First-principles data

| Formula | Symmetry | System | Theory | Remark | Result | experimental value |
|---|---|---|---|---|---|---|
| SnVTiC | P63mc | - | DFT (PBEsol) | - | formation energy -0.6 eV/atom | - |
| Sr3Fe2MoO9 | P-3c1 | - | r²SCAN+U | - | volume 12 Å³/atom | - |
| Cu2MnAl-type AlCoMn2 | - | - | DFT (r2SCAN) | - | net magnetic moment 2.1 μB/atom | AlCoMn2 (F-43m): net moment = 0.482 μB/atom (on a polycrystal) |
| niobium tin carbide MAX phase | - | - | DFT (r2SCAN) | - | lowest plasma frequency of any direction 3.80 eV; highest plasma frequency of any direction 6.08 eV; plasma frequency along a 6.08 eV; plasma frequency along b 6.08 eV; plasma frequency along c 3.80 eV; root-mean-square Fermi velocity 6.66 10⁵ m/s | - |
| PbSbO2Cl | Cmcm | - | AMSET without the carriers' screening of phonons (r²SCAN's bands fitted to HSE06's, with spin-orbit coupling) | - | mobility of holes at 600 K by AMSET 2 cm²/(V s); peak power factor with holes at 600 K by AMSET 2.5 μW/(cm K²); Seebeck coefficient with 10¹⁹ holes per cm³ at 600 K by AMSET 458 μV/K; peak figure of merit with holes at 600 K for an assumed lattice 0.14; mobility of holes at 600 K by AMSET along the second-best axis 1 cm²/(V s); rate at which polar phonons scatter holes in the pure crystal at 600 K 686.2 per ps | - |
| hexagonal zinc metatitanate | - | (0001) slab | r²SCAN+U | - | ionization energy 6.6 eV | - |
| SrGe2 | P-3m1 | (02-21) surface | r²SCAN+rVV10 | - | work function 3.6 eV | - |
| Y2CaO2 | I4/mmm | (001) slab | r²SCAN+rVV10 | - | surface energy 0.8 J/m2 | - |
| lutetium orthotantalate | P2/c | - | hybrid DFT (HSE06) | - | electronic permittivity 4.07; lowest optical vibration at Γ 83 cm⁻¹; highest vibration at Γ, with the longitudinal shift 832 cm⁻¹ | electronic permittivity = 4.18 (M'-type fergusonite, P2/a, ceramic, 300 K, infrared reflectivity fit) |
| InCo6Ti5 | P-3m1 | - | Meep, on r²SCAN | - | wire-grid extinction ratio at 365 nm 39.9 dB; wire-grid transmittance at 365 nm 65 % | - |
| Fe5Al6 | I4/mmm | double counting: fixed, bands: r2scan, kelvin: 600 | r²SCAN+DMFT at 600 K with a fixed double counting | with mostly assumed scattering | paramagnet's electronic thermal conductivity at 600 K by DMFT 22.1 W/(m K) | - |
| ZnTlLiSe2 | P3m1 | - | DFT (r2SCAN) | with spin-orbit coupling | energy above competing phases 33 meV/atom | - |
| ZnCuAgGeTe4 | I-4 | - | HSE06+D3 | - | net magnetic moment 0.0 μB/atom | - |
| Cr2F5 | C2/c | - | hybrid DFT (HSE06) | - | theoretical least direct gap 3.20 eV | - |
| SrSc2O4 | Cmcm | - | DFT (r2SCAN) | - | volume 13 Å³/atom | - |
| cubic zirconium(III) nitride | - | - | isotropic Eliashberg theory in PBEsol | - | superconducting temperature by isotropic Eliashberg theory 8.4 K | superconducting temperature = 10.6 K (NaCl type) |
| Nb3C | Pmmn | (031) slab | DFT (r2SCAN) | - | surface energy 2.5 J/m2 | - |
| Cu3SbTe4 | I-42m | - | DFT (r2SCAN) | - | density 6.12 g/cm³; energy above competing phases 10 meV/atom; cohesive energy 3.00 eV/atom; states at Fermi level 0.26 per eV per atom | - |
| β-Si3N4 | P63/m | element: N, site: N1 | BSE on r²SCAN | - | depth of the N K edge's first peak under the conduction band by the Bethe-Salpeter equation -0.7 eV; linear dichroism of the N K edge 1.72 Mb | - |
| GaCa2PN4 | Pmn21 | - | DD-r²SCANH with spin-orbit coupling | - | excess of the least direct gap over the band gap by DD-r2SCANH 0.00 eV | - |
| AlCd2AgSe2S2 | Cm | - | phonons at Γ and the response to a field (r²SCAN+rVV10) | - | static permittivity, as AMSET was given it 9.3; polar phonon's effective energy 27 meV | - |
| MnCo2Ga3 | P4/mmm | - | DFT (r2SCAN) | - | mean ε2 of the transitions between bands from 800 to 2500 nm 35.0; mean absorption of a small sphere in water from 700 to 1350 nm 6.2 μm² per μm³; mean absorption of a small sphere in water from 400 to 700 nm 16.9 μm² per μm³ | - |
| ilmenite-type lithium metaniobate | R-3 | - | HSE06+D3 | - | theoretical band gap 5.6 eV | LiNbO3 (R3c): optical gap = 3.7 eV (298 K) |
| BaFe2P2O7F2 | Pmmn | - | r²SCAN+U | - | volume 13 Å³/atom | volume = 13.35 Å³/atom (diffraction) |